SiO2 on (001)-oriented Si, mean line of the regular Si atoms inside the amorphous SiO2 in a stack by PBEsol ΔSCF on HSE06 geometries (remark: one small model of the interface; the frozen core made Si's shifts 12% too large in test molecules; includes this model's interface dipole) => ΔBE(Si 2p) vs. the mean in the Si interior 3.82 eV
amorphous InGaZnO4 with 6.9 OH per nm², reaction O-H* + SiMe3(NMe2) → O-SiMe3* + HNMe2 (first ligand exchange), 1.16 nm² cell by RPBE//r²SCAN+rVV10 (remark: r2SCAN+rVV10 missed its lab check on barriers; one patch of a glass that a learned potential made) => E_a from the adsorbed state 0.20 eV, energy of the transition state above the separated reactants 0.60 eV, reverse reaction barrier relative to the adsorbed product state 0.87 eV, effective energy barrier including the desorption step (largest climb from any state to any later state) 1.08 eV
amorphous Si3N4 surface with 4.3 NH2 and 4.3 NH groups per nm², C atom (in C2F3O2; bonded to 3 F and C) of reacted CF3COOH (split into C2F3O2 (on Si) and H (on N)), adsorbed at a surface density of 0.86 × 10¹⁴ per cm² by HSE06 ΔSCF on r²SCAN+rVV10 geometries (remark: not checked against measurements; one small patch, and a learned potential made the glass; the surface is metastable, as it has a lower form; other products may be lower; less sure, as electrons probably drifted into a level that the hole pulls down) => BE(C 1s) − BE(C 1s, C bonded to 3 F and C in CF3COOH gas) -1.91 eV
SiHCl3/fluorinated w-ZnO(10-10) (11.9 F nm⁻²), molecular adsorption, coverage 0.75 nm⁻² by r²SCAN+rVV10 (remark: the surface is metastable, as it has a lower form; at best metastable, as a reacted form is lower in r2SCAN+rVV10) => surface distortion energy 0.06 eV, adsorbate preparation energy 0.01 eV, interaction energy between the deformed adsorbate and the deformed surface -0.62 eV, nonlocal dispersion component of E_ads -0.32 eV, ΔZPE_ads 0.02 eV, highest-frequency harmonic mode of the adsorbate 2321 cm^-1
Mo(110) with half a monolayer of O adsorbed at three-fold hollows in a (2×1) pattern, intact adsorbed AlMe2Cl, adsorbed at a surface density of 0.89 × 10¹⁴ per cm² by r²SCAN on r²SCAN+rVV10 geometries (remark: at best metastable, as a reacted form is lower) => work function Φ of the adsorbate/substrate system 4.92 eV
zincblende Si0.5Ge0.5 in F-43m, interstitial Au (Au_{i}) diffusion, an ordered alloy, path: the lowest for long-range travel, charge -1 by DFT (r2SCAN) (remark: a rival form or path lies close; not checked against measurements) => migration barrier at a hydrostatic volumetric strain of -1.5% 0.666 eV, migration barrier at a hydrostatic volumetric strain of +1.5% 0.657 eV, lowest migration barrier over all orientations under -2% biaxial strain in the (001) plane 0.617 eV, lowest migration barrier over all orientations with uniaxial stress along [110] giving -1% strain 0.642 eV
amorphous SiO2 with 4.1 OH per nm², bis(ethylcyclopentadienyl)ruthenium adsorbed on a full inhibitor layer of 1,3-diisopropylimidazol-2-ylidene (bound by IiPr + H* → C9H17N2*; 0.7 per nm²), 1.45 nm² cell, gas at 10 Pa by transition-state theory on ωB97M-V//r²SCAN+rVV10 (remark: not checked against measurements; one patch of a glass that a learned potential made; the slab has a lower form; with estimated vibrations) => log10 of the equilibrium fractional coverage of the molecular (non-dissociated) precursor state at 250 °C, ignoring its reactions -5.7
AlH(CH3)2Cl on the γ-TiAl(110) surface terminated by Al by r²SCAN+rVV10//rev-vdW-DF2 (remark: the same calculation in rev-vdW-DF2 missed its lab check; a bond is so stretched that an adsorbate may be little more than its pieces; some starts fell apart, so it may be short-lived; the slab's lower magnetic state isn't used) => E_f (vs. Al(s), CH4(g), HCl(g), H2(g)) -1.44 eV
gas-phase dissociative ionization e⁻ + ZnH(NHtBu) → ZnH + NHtBu⁺ (rearranged) + 2 e⁻ by ωB97M-V//ωB97X-D3(BJ) (remark: not checked against measurements) => thermochemical threshold E_th(0 K) 8.28 eV
Cu(111) (clean surface), surface Cu atom (bonded to 9 Cu, and to F of the adsorbate; level with the adsorbate-free surface's top heavy atom; one of 6 alike) beside reacted XeF2 (split into Xe (with no bond to the surface) and 2 × F (on Cu)), adsorbed at a surface density of 1.14 × 10¹⁴ per cm² by RPBE ΔSCF on r²SCAN+rVV10 geometries (remark: its lab check passed, but had no case like this; other products may be lower) => binding energy E_b of the copper 2p3/2 level with respect to the Fermi energy after calibration to one experimental line 932.37 eV, E_B(Cu 2p3/2) − E_B(substrate Cu 2p3/2) -0.44 eV
SiF4 adsorbed on hydroxylated α-Al2O3(0001), with 15.3 bridging OH per nm², coverage 0.73 per nm², intact by ωB97M-V//r²SCAN+rVV10 (remark: not checked against measurements; a bond of the surface opens) => adsorption energy E_ads (negative = exothermic) -0.74 eV
added Ru atom in a-Ta2O5, +4 charge state, Fermi level at the middle of the gap, averaged over supercells using the most stable site in each by DFT (r2SCAN) (remark: not checked against measurements; a learned potential made the glass) => dissolution energy relative to bulk Ru 1.42 eV, solution energy relative to an isolated Ru atom -4.86 eV
SiH on Ru(10-11) by rev-vdW-DF2 => net Bader charge of the adsorbate 0.35 e, ΔΦ_ads at an area of 0.93 nm² per adsorbate -0.02 eV, harmonic ν_max of the adsorbate 2076 cm^-1
Si dangling bond backed by two Si and one Ge near the SiO2/Si0.75Ge0.25(110) interface, with the Si0.75Ge0.25 strained to Si, 0.9 angstroms inside the Si0.75Ge0.25 from interface 2 by DFT (r2SCAN) (remark: one site in one model; one charge is only metastable; the same calculation in HSE06 failed its lab check on Si and SiC) => E_t − E_v (+1/0), Si0.75Ge0.25 -0.22 eV, E_t − E_v (0/-1), Si0.75Ge0.25 0.67 eV
amorphous In-Ga-O with In:Ga = 1:1, O atom (bonded to 1 In and 2 Ga; 1.61 Å from the defect) at interstitial H (charge -1; as a hydroxyl; nearest metals Ga at 2.4 Å, Ga at 2.5 Å, Ga at 2.5 Å, Ga at 2.8 Å and In at 2.9 Å) by DFT (r2SCAN) (remark: not checked against measurements; a learned potential made the glass; it may ionize in a larger cell; metals trap two of the electrons, and in HSE06 such forms are almost never as stable as charge +1; includes a lasting rearrangement of the glass; without the cell's charged background, about 0.2 eV higher per unit of positive charge; with the core hole its sign may differ) => initial-state contribution to the O 1s binding energy shift from the average over O atoms in the defect-free film 0.14 eV, initial-state contribution to the O 1s binding energy shift, referenced to the same atom with no defect present 0.06 eV
non-crystalline In–Ga–Zn oxide with [In]:[Ga]:[Zn] = 5:1:6, O atom (bonded to 2 In and 2 Zn at 2.00 to 2.15 Å), quenched, defect-free, sample ID 4 by HSE06 on r²SCAN geometries (remark: such values missed their lab check; a learned potential made the glass) => C_Q(¹⁷O) -2.30 MHz
baddeleyite-type hafnia by rev-vdW-DF2 => mean atomic volume 12 Å^3/atom [measured: volume = 11.53 Å³/atom (diffraction)]
wurtzite-structure AlN containing 16.7 at.% zinc and 8.33 at.% tantalum relative to total cations, zero stress, one Al36Zn8Ta4N48 SQS supercell, coherent switching path through the planar layered-hexagonal structure by DFT (PBEsol) (remark: the same calculation in r2SCAN+rVV10 missed its lab check; real films switch at far lower fields) => homogeneous-switching coercive field from the path's steepest slope, forward 22.3 MV/cm, intrinsic E_c from the steepest slope of the path (backward) 21.9 MV/cm
In(CH3)3/Rh(111) (clean surface), coverage 1.01 per nm², reacted: split into InCH3 (on Rh) and 2 × CH3 (on Rh), 2 In-C bonds opened by r²SCAN+rVV10 (remark: this method missed its lab check) => E_ads for reactive adsorption from the gas phase (negative if exothermic) -3.69 eV
nickel monoaluminide (NiAl) in Pm-3m, Al_{Ni} defect by r²SCAN + defect scattering theory (remark: not checked against measurements) => residual resistivity increase per at.% of defects, dilute limit 2.86 μΩ cm per at.%
non-crystalline In–Ga–Zn oxide with [In]:[Ga]:[Zn] = 4:2:3, In atom (neighbours O at 2.06, 2.13, 2.20, 2.26 and 2.33 Å; nearest metal Zn at 3.05 Å; 2.18 Å from the defect) with the most spin in its sphere at an O vacancy (charge +1; the missing O was bonded to 4 In; nearest metals In at 2.2 Å, In at 2.3 Å, In at 2.4 Å, In at 2.5 Å and In at 3.2 Å) by LAK on r²SCAN geometries (remark: not checked against measurements; a learned potential made the glass; it may ionize in a larger cell; the isotropic part lacks core polarization; this form is never the stable one in HSE06) => A_iso(¹¹⁵In) 1167 MHz, ¹¹⁵In hyperfine interaction along the principal axis of weakest coupling 1140 MHz, second-strongest principal hyperfine coupling to the indium-115 nucleus 1140 MHz, largest-magnitude principal value of the ¹¹⁵In hyperfine tensor 1223 MHz
a regular O atom near the interface of amorphous HfO2 on amorphous InGaZn4O7, 4.0 Å into the amorphous InGaZn4O7 from interface 1, total charge +1, reaction: O-H → H on another O, sought towards the channel's middle by r²SCAN + transition-state theory with a kT/h prefactor (remark: one path at one site in one model; not checked against measurements) => log10 of the ZPE-corrected forward rate constant in s⁻¹ at 125 °C 4.1, log10 of the ZPE-corrected forward rate constant in s⁻¹ at 400 °C 7.9, log10(k_reverse [s⁻¹]) at 125 °C, incl. ZPE 0.0, log10(k_reverse [s⁻¹]) at 400 °C, incl. ZPE 5.5
water-induced Si-C bond scission in the Si(OH)F2-CH2SiH3 cluster model of SiC or SiCO in aqueous solution, associative route in pure H₂O, 3 explicit waters in addition to the reactants by PBE0-D3(BJ)/SMD//B3LYP-D4 (remark: this method missed its lab check; in ωB97M-V/SMD it lies below a neighboring minimum, so is no barrier from that side) => ΔG of TS1 for Si-O bond formation at 25 °C with respect to the separate reactants 37.8 kJ/mol
gaseous BMeBr, name: bromo(methyl)boron by binary-encounter-Bethe (BEB) theory on Hartree-Fock orbitals with an ωB97M-V threshold (remark: not checked against measurements) => total electron impact ionisation cross-section at 8 eV 0.0241 Å², total electron impact ionisation cross-section at 10 eV 0.308 Å², total electron impact ionisation cross-section at 12 eV 0.616 Å², total electron impact ionisation cross-section at 15 eV 1.69 Å², total electron impact ionisation cross-section at 20 eV 3.83 Å², total electron impact ionisation cross-section at 30 eV 6.62 Å²
(2,4-dimethylpentadienyl)(ethylcyclopentadienyl)ruthenium adsorbed on Si(100)-(2×1), with one H on each dimer atom, molecular adsorption, coverage 0.85 nm⁻² by r²SCAN+rVV10 => shortest nonbonded distance from Ru of the adsorbed species to H of the substrate surface 3.00 Å, largest Δr(Ru–C) upon adsorption 0.047 Å, largest C-C bond length change upon adsorption -0.015 Å
Zr2Cd in I4/mmm by RPBE + Boltzmann transport with electron-phonon scattering (remark: the same calculation in r2SCAN missed its lab check) => ρ_ph along the a axis at 295 K 36.6 μΩ·cm, phonon-limited electrical resistivity along c at 295 K 41.4 μΩ·cm, phonon-limited electrical resistivity at 295 K from the direction-averaged conductivity 38.1 μΩ·cm, electron mean free path λ at 295 K, from the ρλ product and the phonon-limited resistivity 3.67 nm
the aqueous cleavage of the Si-N bond of SiF2-NH in the ring SiF2NH(SiH2NH)2 (a cluster model of silicon nitride) by HF2⁻, 3 further explicit waters, etchant at 1 mol/L, associative path by r²SCAN-D4/SMD//B3LYP-D4 (remark: this method missed its lab check; ωB97M-V's Si-N barriers are far below those from measured etch rates) => effective activation Gibbs energy at 25 °C (maximum rise above the lowest preceding minimum, reactants included) 54.5 kJ/mol, per-bond log10 TST rate (rate in s⁻¹) for 1 M etchant at T = 25 °C 3.2
CHOH* → HCO* + H* on the Si-terminated tetragonal MoSi2(112) surface by rev-vdW-DF2 (remark: not checked against measurements; the surface itself rearranges) => energy of reaction with all species adsorbed separately -0.58 eV
gas-phase dissociative ionization e⁻ + TiCp(OH)2 → TiCp(OH) + OH⁺ + 2 e⁻ by r²SCAN-D4//ωB97X-D3(BJ) (remark: not checked against measurements) => thermochemical threshold E_th(0 K) 17.89 eV
an isolated pair of neutral Kr and Ru atoms, lowest electronic state found, classical scattering by the repulsive part of the potential, by centre-of-mass energy by scalar-relativistic PBE0 (remark: not checked against measurements) => momentum-transport cross section for collisions at 100 eV 4.68 Å², momentum-transport cross section for collisions at 300 eV 3.00 Å², momentum-transport cross section for collisions at 1000 eV 1.64 Å², momentum-transport cross section for collisions at 3000 eV 0.857 Å²
perovskite-structured SrTiO3, (001) film clamped to the lattice of SrNbO3, space group Ima2, pseudocubic axes a ≤ b, single domain at 0 K and fixed strain by r²SCAN+rVV10 with PBEsol's Born charges and ε∞ (remark: this method missed its lab check; the cell is polar, so this may be a frozen ferroelectric's response; omits the quantum motion that keeps real SrTiO3 non-polar) => average static permittivity ⟨ε_s⟩ 49.8, static dielectric constant perpendicular to the film 61.4, static relative permittivity along the a axis 44.0, static dielectric constant along b 44.0, static relative permittivity along the c axis 61.4
porous OSG (SiCOH) network of composition Si27C18O45H54 with three Si atoms for every two methyl groups, reaction Si-CH3 + H2 → Si-H + CH4 of one molecule with one Si-CH3 bond, one site picked for a low-lying TS, d(Si–C) = 1.84 Å, attacked Si bound to 3 O + 1 C, leaving C to 3 H + 1 Si, ∠Si–C–X = 110°, 111°, 111° by r²SCAN+rVV10 (remark: not checked against measurements; the glass is a bond-switching model) => energy of the pre-reaction complex relative to the gas-phase molecule and the bare glass -0.05 eV